Cd<sub>4</sub>OS<sub>3</sub> (space group P-43m) (temperature: 300, grain: 20, mass of: Cd, mass: 65.4) was studied in Boltzmann equation in the hybrid HSE06, with Cd's mass set to 65.4, where its mean lattice thermal conductivity in grains of 20 nm at 300 K by the Boltzmann equation in HSE06, with one element's mass changed equals 2.38 W/(m K).
Zr<sub>5</sub>CoSb<sub>3</sub> (space group P6<sub>3</sub>/mcm) was studied in r2SCAN+DMFT at 600 K with no U on the anions and a fixed double counting, paramagnetic, from the conductivity under 0.5 eV, where its plasma energy of the conductivity under 0.5 eV by DMFT equals 3.95 eV.
Ba(O<sub>2</sub>)<sub>3</sub> (space group C2/c) was studied in DFT-r2SCAN, where its net moment equals 0.57 μB per atom.
Within DFT-r2SCAN, As<sub>2</sub>TeSe<sub>2</sub> (space group C2/m) is found to have an electron-phonon coupling λ with 0.1 holes per atom in r2SCAN of 0.85, a logarithmic mean energy of the phonons that couple with 0.1 holes per atom in r2SCAN of 7.1 meV, a superconducting temperature by anisotropic theory with 0.1 holes per atom in r2SCAN of 4.2 K and a superconducting temperature with 0.1 holes per atom in r2SCAN of 4.1 K.
Within Meep, on PBEsol, ZrCu4Ag (space group F-43m) (gap: HSE06, wavelength: 248, period: 100, width: 30, height: 150) is found to have a wire-grid extinction ratio at 248 nm of 29.0 dB and a wire-grid transmittance at 248 nm of 46 %.
Within r2SCAN, from the optical spectrum, ZrNb2C3 (space group P-3m1) is found to have a plasma energy of the free electrons of 5.51 eV.
MgZr6O12 (space group R-3) was studied in r2SCAN+rVV10, where its volume equals 11.7 Å³ per atom.
Tl<sub>2</sub>Cu<sub>2</sub>ZrTe<sub>4</sub> (space group C222) was studied in r2SCAN+rVV10, where its energy of formation equals -0.48 eV per atom.
Ba2ZnSi2O7 (space group C2/c) was studied in Boltzmann equation in r2SCAN, where its share of the lattice thermal conductivity that is tunnelling between modes at 300 K by the Boltzmann equation in r2SCAN equals 9.63 %, its ratio of the best direction's lattice thermal conductivity to the worst's at 300 K by the Boltzmann equation in r2SCAN equals 1.37, its lattice thermal conductivity in its worst direction at 300 K by the Boltzmann equation in r2SCAN equals 2.77 W/(m K), its mean width of the phonons, as a share of their frequency, at 300 K by the Boltzmann equation in r2SCAN equals 2.53 % and its mean lattice thermal conductivity at 300 K by the Boltzmann equation in r2SCAN equals 3.19 W/(m K).
Within DFT-PBEsol, rutile SnO2 (space group P42/mnm) (temperature: 300) is found to have a lattice thermal conductivity in its best direction at 300 K by the Boltzmann equation in PBEsol of 49.94 W/(m K), a mean lattice thermal conductivity with one isotope of each element at 300 K by the Boltzmann equation in PBEsol of 40.27 W/(m K), a share of the heat-carrying phonons' scattering that is by four-phonon collisions at 300 K by the Boltzmann equation in PBEsol of 5.8 %, a free path beyond which half of the heat is carried at 300 K by the Boltzmann equation in PBEsol of 69.3 nm, a lattice thermal conductivity along a at 300 K by the Boltzmann equation in PBEsol of 32.43 W/(m K) and a lattice thermal conductivity along b at 300 K by the Boltzmann equation in PBEsol of 32.43 W/(m K). Experimentally, SnO2 (P42/mnm) has a thermal conductivity of 55 W/(m K) (rutile, in the basal plane).
Sc<sub>2</sub>GeI<sub>2</sub> (space group R-3m) was studied in r2SCAN+D4, where its bulk modulus equals 28 GPa.
A (211) slab of IrHgIn<sub>3</sub> (space group Pm-3m) was studied in DFT-r2SCAN, where its surface energy equals 0.82 J/m².
Gd3CuO6 (space group P-1) was studied in DFT-HSE06, where its largest atomic moment equals 6.87 μB, its magnetisation equals 0.00 T and its lead of parallel spins over the best other order equals -2 meV per magnetic atom.
aragonite-type lanthanum orthoborate (temperature: 150) was studied in DFT-HSE06, where its lattice thermal conductivity along c at 150 K by the Boltzmann equation in HSE06 equals 6.81 W/(m K).
A (010) slab of Sc<sub>3</sub>Fe (space group Cmcm) was studied in DFT-r2SCAN, where its surface energy equals 1.03 J/m².
Lu2Zr2O7 (space group C2/m) was studied in G0W0@r2SCAN (with r2SCAN's spin-orbit coupling added), where its theoretical least direct gap by G0W0 with spin-orbit coupling equals 6.40 eV and its theoretical excess of the least direct gap over the band gap by G0W0 with spin-orbit coupling equals 0.26 eV.
A (101) slab of SrMgPt (space group Pnma) was studied in DFT-r2SCAN, where its work function equals 2.60 eV.
Sr<sub>4</sub>HfO<sub>6</sub> (space group R-3c) was studied in Boltzmann equation in the hybrid HSE06, where its share of the lattice thermal conductivity that is tunnelling between modes at 300 K by the Boltzmann equation in HSE06 equals 17.83 %, its ratio of the lattice thermal conductivity in HSE06 at 300 K in the best direction to that in the worst equals 1.52, its lattice thermal conductivity in HSE06 at 300 K in the worst direction equals 2.23 W/(m K), its mean width of the phonons, as a share of their frequency, in HSE06 at 300 K equals 3.2 % and its mean lattice thermal conductivity at 300 K by the Boltzmann equation in HSE06 equals 2.61 W/(m K).
Within DFT-r2SCAN, Y<sub>2</sub>ZnTe (space group Cmcm) is found to have an energy of formation of -0.97 eV per atom.
zinc tin antimonide (space group I-42d) was studied in DFT-HSE06, where its theoretical least direct gap equals 0.48 eV. In experiments on it, the band gap is 0.4 eV (chalcopyrite, 298 K).
K<sub>4</sub>MnBr<sub>6</sub> (space group R-3c) was studied in DFT-r2SCAN, where its energy of formation equals -1.80 eV per atom.
A (51-1) slab of Ta<sub>6</sub>Nb<sub>5</sub> (space group C2/m) was studied in r2SCAN+rVV10, where its surface energy equals 2.71 J/m².
MnInSiO<sub>5</sub> (space group Pnnm) was studied in PBEsol+DMFT at 600 K with no U on the anions, where its photon energy at which an insulator's absorption reaches 5 per μm by DMFT equals 3.6 eV, its absorption coefficient at 633 nm by DMFT equals 0.0 per μm, its reflectance at 633 nm by DMFT equals 11 %, its gap of the paramagnet in DMFT's optics equals 2.0 eV and its solar absorptance of an insulator's 200 nm film by DMFT equals 12 %.
ZrNi4Pt (space group F-43m) was studied in DFT-r2SCAN, where its shear modulus equals 104 GPa and its Young's modulus equals 268 GPa.
Gd<sub>2</sub>ZrO<sub>5</sub> (space group Cmcm) was studied in DFT-HSE06, where its theoretical band gap equals 5.48 eV.
Within ensemble Monte Carlo (on r2SCAN's valleys corrected by HSE06), CaGa<sub>2</sub>P<sub>2</sub> (space group P6<sub>3</sub>/mmc) is found to have a fall of the electrons' velocity between the field of its maximum and twice that field of 13 %, a maximum drift velocity of electrons of 1.11 10⁷ cm/s, a field at which electrons reach 90% of their maximum velocity of 66 kV/cm, an electron mobility along the field by Monte Carlo of 290 cm²/(V s), a mean energy of electrons at 100 kV/cm of 0.125 eV and a mean velocity of electrons over their first 50 nm at 100 kV/cm of 1.14 10⁷ cm/s.
Within DFT-r2SCAN, LaRhCd<sub>3</sub> (space group P2<sub>1</sub>/m) is found to have a net moment of 0.00 μB per atom.
Bi3Se4 (space group R-3m) was studied in DFT-r2SCAN, where its net moment equals 0.00 μB per atom.
Na<sub>5</sub>Sn<sub>2</sub> (space group R-3m) was studied in DFT-r2SCAN, where its volume equals 26.9 Å³ per atom.
Within r2SCAN+rVV10, MgInBr<sub>3</sub> (space group Pnma) is found to have a volume of 28.1 Å³ per atom. Measurements on MgInBr3 (Pnma) find a volume of 28.69 Å³/atom (diffraction).
Within DFT-r2SCAN, Mg<sub>3</sub>ZnO<sub>4</sub> (space group I4/mmm) is found to have a bulk modulus of 175 GPa.
The (221) surface of SmNbB4 (space group Cmmm) was studied in DFT-r2SCAN, where its work function equals 3.73 eV.